GeSi7 (P-4m2), -3% biaxial strain in the (001) plane, other dimensions held
functional: GW (G0W0@PBE)
calculated direct gap E$_g$,dir: 1.165 eV

wurtzite BeTe, -3.6% biaxial strain in the (0001) plane, other dimensions held
functional: HSE06@PBE
calculated direct gap E$_g$,dir: 3.740 eV
experiment: unstrained BeTe (F-43m): smallest direct gap = 4.1 eV (298 K)

monoclinic ordered Ga$_{0.75}$Al$_{0.25}$P$_{0.25}$Sb$_{0.75}$ (Cm), +2.4% shear strain between [100] and [010]
functional: r2SCAN meta-GGA
calculated direct gap E$_g$,dir: 0.271 eV

monoclinic Cd$_3$TeO$_6$ (P2$_1$/c), +3% biaxial strain in the (010) plane
functional: HSE06@PBE
calculated direct gap E$_g$,dir: 1.947 eV

SnSiO4 (C2), -2% uniaxial strain along [001]
functional: HSE06@PBE
calculated direct gap E$_g$,dir: 4.681 eV

rhombohedral YAlO$_3$ (R32), -2% biaxial strain in the (0001) plane
functional: HSE06@PBE
calculated direct gap E$_g$,dir: 6.606 eV

Zr3TiS8 (Pmm2)
functional: HSE03
calculated direct gap E$_g$,dir: 1.843 eV

trigonal Mg$_2$ZnO$_3$ (P3m1), -2.4% biaxial strain in the (0001) plane
functional: HSE06@PBE
calculated direct gap E$_g$,dir: 3.840 eV

ZnSe (P63mc)
functional: HSE06@PBE
calculated direct gap E$_g$,dir: 2.130 eV
experiment: ZnSe (F-43m): band gap = 2.82 eV

Cd2SeTe (P3m1)
functional: B3PW91
calculated direct gap E$_g$,dir: 1.289 eV

orthorhombic ordered Si$_{0.5}$Ge$_{0.5}$ (Pmma), -1.6% uniaxial strain along [001]
functional: mBJ
calculated direct gap E$_g$,dir: 1.143 eV

gray Se
functional: HSE06@PBE
calculated direct gap E$_g$,dir: 1.705 eV
experiment: smallest direct gap = 1.95 eV (at an unstated temperature)

tetragonal SnTiO$_4$ (I4$_1$md), on the lattice of GeTiO4
functional: DFT (PBE)
calculated direct gap E$_g$,dir: 2.028 eV

cubic Sn$_3$N$_4$ (I$\bar{4}$3d)
functional: HSE06@PBE
calculated direct gap E$_g$,dir: 1.023 eV
experiment: Sn3N4 (γ, spinel, Fd-3m): band gap = 1.55 eV

trigonal ordered Cd$_{0.875}$Zn$_{0.125}$S (P3m1), on the lattice of Cd7ZnSe8
functional: PBE+D3(BJ)
calculated direct gap E$_g$,dir: 0.901 eV

trigonal GaAl$_2$PAs$_2$ (P3m1)
functional: GW (G0W0@PBE)
calculated direct gap E$_g$,dir: 2.324 eV